Computed values

Within PBEsol, holmium (space group P63/mmc, No. 194) is found to have a magnetic moment per atom of 3.36 μ_B/atom. Measurements on it find a saturation moment per atom of 10.34 μB (magnetization).
L10 GaTi was studied in PBE, where its atomic volume equals 15.8 Å³ per atom.
Within PBEsol, gadolinium cobalt silver boride (GdCoAgB2) (space group I-4m2, No. 119) is found to have a lattice constant a of 3.713 angstrom, a c of 9.083 angstrom, a D_calc of 9.166 g/cm³, a mean NN distance of 2.186 angstrom, a d_min(Ag–first shell) of 2.319 angstrom and a maximum distance from Ag to its first-shell neighbors of 2.319 angstrom.
Within WC, AgCuPdSn (space group Pm) (+2.4% biaxial strain in the (100) plane) is found to have a density of states N(E) averaged over approximately E_F ± 0.2 eV of 0.375 states/eV per atom.
gallium aluminum oxide (GaAlO3) (space group R32, No. 155) (at 7.5 GPa) was studied in GW (G₀W₀@PBE), where its calculated minimum vertical band gap equals 6.495 eV. As measured, GaAlO3 (alloy, R-3c) has a band gap of 6.45 eV (film, XPS energy-loss onset).
L12 Pd3Fe (space group Pm-3m, No. 221) (+0.8% biaxial strain in the (110) plane) was studied in r2SCAN, where its calculated electronic band gap equals 0.00 eV. When unstrained Pd3Fe (Pm-3m) is measured, the band gap is 0 eV (a metal, no gap).
lithium oxide chloride (space group Pm-3m, No. 221) was studied in LDA, where its lowest zone-center optical phonon frequency (negative if imaginary) equals 160.2 cm-1, its average high-frequency dielectric constant equals 3.302, its direction-averaged n(0) equals 1.817 and its birefringence Δn (n_e − n_o) equals 0.000.
InB2AsSb2 (space group I-4m2, No. 119) was studied in LDA, where its E_form equals 0.31 eV/atom.
lead cadmium sulfide (PbCdS2) (space group R3m, No. 160) was studied in GLLB-SC, where its calculated minimum vertical band gap equals 2.997 eV.
ReMo3S5Se3 (space group Cm, No. 8) (-2.4% biaxial strain in the (100) plane) was studied in GFN1-xTB (tight binding), where its density of states N(E) averaged over approximately E_F ± 0.4 eV equals 0.272 states/eV per atom.
titanium vanadium oxide (TiVO4) (space group Cm, No. 8) (+3% uniaxial strain along [010], other dimensions held) was studied in PBE, where its mean NN distance equals 1.846 angstrom, its d_min(Ti–first shell) equals 1.778 angstrom and its maximum distance from Ti to its first-shell neighbors equals 2.152 angstrom.
Within PBEsol, ZnCr4SiC2 (space group P-6m2, No. 187) (-1.6% biaxial strain in the (0001) plane) is found to have a lattice constant a of 2.777 angstrom, a c of 12.34 angstrom, a D_calc of 6.554 g/cm³, a mean NN distance of 2.088 angstrom, a d_min(C–first shell) of 1.913 angstrom and a maximum distance from C to its first-shell neighbors of 1.960 angstrom.
Within LDA, layered perovskite SRO214 (space group I4/mmm, No. 139) is found to have a magnetic moment per atom of 0.00 μ_B/atom.
Within PBE, intermetallic NiFe (space group R-3m, No. 166) (-1.6% biaxial strain in the (0001) plane) (remark: doubtful) is found to have an E_strain of 6.895 meV/atom.
Within PBEsol, intermetallic RhPd (space group P4/mmm, No. 123) (-3.6% uniaxial strain along [110]) is found to have a mean ε_trans of 1.443 %.
Within rSCAN, intermetallic Fe3Co3Pt2 (space group Pmmm, No. 47) (+2.25% uniaxial strain along [100]) is found to have a magnetic moment per atom of 1.88 μ_B/atom.
bismuth antimonide (Bi7Sb) (space group R3m, No. 160) (+2% uniaxial strain along [0001]) was studied in r2SCAN, where its E_strain equals 0.887 meV/atom and its applied uniaxial stress (σ > 0 for tension) equals 0.394 GPa.
sodium tantalum niobium oxide (Na3TaNb2O9) (space group P-3m1, No. 164) (at 15 GPa) was studied in PET-OMat-S (machine-learned potential), where its atomic volume equals 11.9 Å³ per atom.
Within optB88-vdW, CuScSiO4 (space group I212121) (at 3 GPa) is found to have a calculated electronic band gap of 1.57 eV.
ordered AlAs0.75Sb0.25 (space group R3m, No. 160) (at 4 GPa) was studied in PBE, where its hole effective mass m_h* harmonically averaged over directions equals 0.270 m0.
A two-dimensional (2D) nanosheet of ordered W0.5Mo0.5S2 (+2.25% biaxial strain in its plane) was studied in PBEsol, where its E_strain equals 14.81 meV/atom and its average in-plane stress σ_2D (+ tensile, − compressive) equals 3.695 N/m.
NbSi2O6 (space group C222, No. 21) was studied in PBE, where its calculated electronic band gap equals 0.00 eV.
A two-dimensional (2D) nanosheet of BiSnSbTe4 (+1% biaxial strain in its plane) was studied in MACE-MPA-0 (machine-learned potential), where its E_strain equals 1.148 meV/atom and its average in-plane stress σ_2D (+ tensile, − compressive) equals 0.747 N/m.
Within revTPSS, Al5CuPt2IrCo (space group Pm, No. 6) is found to have a density of states N(E) averaged over approximately E_F ± 0.2 eV of 0.306 states/eV per atom, a spin polarization near E_F of -2.13 % and a maximum local spin moment of 0.628 μ_B.
bismuth gallium nitride (BiGaN2) (space group R-3m, No. 166) was studied in PET-MAD-S 1.6 (machine-learned potential), where its VRH shear modulus G equals 50.16 GPa, its VRH Young's modulus equals 137.8 GPa, its elastic stiffness coefficient c11 equals 263.2 GPa, its elastic stiffness coefficient c12 equals 166.7 GPa, its elastic stiffness coefficient c13 equals 108.8 GPa and its elastic stiffness coefficient c33 equals 334.2 GPa.
zinc-blende gallium(III) phosphide (+2% biaxial strain in the (110) plane, other dimensions held) was studied in GFN1-xTB (tight binding), where its E_strain equals 8.918 meV/atom and its mean in-plane stress σ_∥ (positive = tensile) equals 3.022 GPa.
Within PBEsol, intermetallic AgCuAl2 (space group P-6m2, No. 187) (+3% biaxial strain in the (10-10) plane) is found to have a density of states N(E) averaged over approximately E_F ± 0.2 eV of 0.266 states/eV per atom, a Fermi-surface average of v_F of 8.490 10⁵ m/s, an E_strain of 16.28 meV/atom and a mean in-plane stress σ_∥ (positive = tensile) of 5.639 GPa.
Within PBE, NdRuO3 (space group Pm-3m) is found to have an atomic volume of 12.4 Å³ per atom.
Cd4HgTe5 (space group R3m) was studied in Stillinger-Weber (force field) (remark: without LO-TO splitting), where its highest optical phonon frequency at Γ equals 203 cm-1.
Within PET-OMat-S (machine-learned potential), intermetallic Ag4Cu3In3 (space group Amm2, No. 38) is found to have an atomic volume of 18.0 Å³ per atom.
Within PBE, B2 rubidium iodide is found to have a calculated minimum vertical band gap of 3.564 eV. As measured, RbI (rocksalt, Fm-3m) has a band gap of 6.1 eV.
ordered Sb0.5P0.5AsAl (space group Cm, No. 8) was studied in HSE06@PBE, where its calculated minimum vertical band gap equals 1.504 eV.